According to PBE, the (111) face of In (indium) [Im$\bar{3}$m, #229] (15.1 Å film) (remark: doubtful) has a density of states within about 0.2 eV of the Fermi level of 0.311 states/eV per atom.

At the SevenNet-l3i5 (machine-learned potential) level, NbV [Cmmm] (remark: doubtful: it relaxed to a cell whose proportions differ from the given one's by over 8%) shows an energy of formation of 0.07 eV per atom.

According to PBEsol, neutral Ir on the Ti site (IrTi) in TiIrO$_{4}$ [Cmmm, #65] (24-atom cell, from the pure elements) has a defect formation energy of 6.44 eV.

At the PBEsol level, MgHg$_{3}$SO$_{3}$ [P3m1, #156] (remark: doubtful: the cell and its end members may not have kept one structure) shows an energy of mixing from MgHg3O4 and MgHg3S4 in the P3m1 structure of 139.8 meV/atom.

At the SevenNet-l3i5 (machine-learned potential) level, alpha-alumina shows a volume of 8.8 Å³ per atom. Experimentally, Al2O3 (R-3c) has a volume of 8.48 Å³/atom (diffraction).

According to r2SCAN+rVV10, a neutral Al self-interstitial (Al$_\text{i}$) in ordered AlSb$_{0.5}$P$_{0.1}$As$_{0.4}$ [P1, #1] (40-atom cell) has a calculated widest gap near the Fermi level of 0.584 eV and a calculated gap between filled and empty levels of 0.000 eV.

According to r2SCAN, a P-on-Ge substitution (PGe) in Sn$_{2}$CGe [R3m, #160] (25% P) has a density of states within about 0.4 eV of the Fermi level of 0.185 states/eV per atom.

According to PBEsol, ordered Sc$_{0.6}$Al$_{0.4}$N [C2/m, #12] has a lowest optical phonon at the zone centre (negative if imaginary) of 159.4 cm⁻¹.